First-principles data

Measurements on unstrained GdTaO4 (C2/c) find a saturation moment per atom of 1.147 μB (powder, saturating magnetisation at 2 K and 9 T). PBEsol+SOC predicts that M'-GdTaO<sub>4</sub> (under biaxial strain of +2% in the (001) plane, other dimensions fixed) has a net spin moment of 1.16 μ_B/atom.
HSE predicts that L12 YAl<sub>3</sub> [Pm-3m] has a DOS within ~0.2 eV of E<sub>F</sub> of 0.256 states/eV per atom and a ⟨v<sub>F</sub>⟩ of 9.605 10⁵ m/s.
HSE gives ordered CaAuAs<sub>0.5</sub>Sb<sub>0.5</sub> [P3m1] (remark: without LO-TO splitting) a highest Γ-point phonon frequency of 213 cm-1.
DFT-LDA gives InSiTe<sub>3</sub> [P-31m] (+1.6% (0001) biaxial strain) an elastic strain energy of 4.297 meV/atom and an average in-plane stress (tensile positive) of 1.442 GPa.
HSE gives W<sub>2</sub>TiSiC<sub>4</sub> [P3m1] a B<sub>0</sub> of 227 GPa.
HLE17 predicts that CsHS [P21/m] has a computed band gap of 4.51 eV.
HSE gives ScZrRhCu [F-43m] (+0.75% biaxial strain in the (001) plane) a DOS within ~0.2 eV of E<sub>F</sub> of 0.574 states/eV per atom, a ⟨v<sub>F</sub>⟩ of 4.872 10⁵ m/s, an elastic strain energy of 1.131 meV/atom and an average in-plane stress (tensile positive) of 1.445 GPa.
HSE gives VMoSi<sub>2</sub> [Pmm2] (fixed TiMoSi<sub>2</sub> cell) a computed band gap of 0.00 eV.
GGA-PBEsol gives BaCu<sub>2</sub>Al [R-3m] (uniaxial strain ∥ [0001]: +2.25%, transverse dimensions constant) (remark: without LO-TO splitting) a highest Γ-point phonon frequency of 321 cm-1.
HSE06+D3(BJ) gives C2F6O3 [P-1] (at 6 GPa) a softest optical mode frequency at q = 0 (negative if unstable) of 59.59 cm-1.
HISS predicts that Mo<sub>2</sub>WRu<sub>3</sub>Ni<sub>6</sub> [C2/m] (-3.6% (001) biaxial strain) has a volume of 11.6 Å³ per atom.
PET-MAD-S 1.6 (machine-learned potential) gives GaAlBP<sub>3</sub> [C222<sub>1</sub>] a volume of 17.0 Å³ per atom.